Computed values

1. EuAuSb [P6₃/mmc]: r²SCAN+D3 P-wave velocity 3.21 km s⁻¹, transverse elastic wave velocity 1.79 km s⁻¹, Debye temperature θD 198 K
2. Rb₂Zn₃(SeO₃)₄ [P2₁/c]: HSEsol heat of formation -1.30 eV/atom
3. Mg3(BO3)2 [Pnnm]: PBE high-frequency dielectric constant 2.89
4. rhombohedral BiI3 [R-3]: r2SCAN heat of formation -0.53 eV/atom; vs expt.: formation enthalpy -150 kJ/mol (at 298 K)
5. NdN [Fm3̄m]: optB88-vdW heat of formation -1.59 eV/atom; vs expt.: formation enthalpy -73 kcal/mol (NaCl type)
6. Magnéli phase V₅O₉: AM05 unit cell dimension a 5.444 Å, cell length b 6.987 Å, cell parameter along the c axis 8.303 Å, interaxial angle alpha 69.14 deg, ∠(a, c) 75.27 deg, γ 70.65 deg; vs expt.: a = 5.467, b = 7.007 Å (X-ray diffraction, on the paper's own axes)
7. cerussite (PbCO3) [Pnma]: r2SCAN atomisation energy per atom 5.26 eV/atom; vs expt.: cohesive energy 2358.3 kJ/mol, or 4.8884 eV per atom (298.15 K, atomisation enthalpy at 298 K)
8. scheelite-type BaWO₄ [I4₁/a]: HSE06+D3 high-frequency dielectric constant 3.20
9. GdScS3 [Pnma]: r²SCAN+D3 (remark: in its own antiferromagnetic order) net magnetic moment μ 0.00 Bohr magnetons per atom
10. empressite (AgTe), on the r2SCAN+rVV10 structure: r²SCANh calculated band gap Eg 0.94 eV; vs expt.: band gap 0.73 eV (orthorhombic)
11. Fe₂As [P4/nmm]: OFR2 heat of formation -0.04 eV/atom
12. chalcopyrite AgGaSe₂ [I4̄2d]: r²SCAN+rVV10 unit cell dimension a 5.989 Å, cell parameter along the c axis 10.919 Å; vs expt.: a = 5.985, c = 10.9 Å (chalcopyrite, 298 K)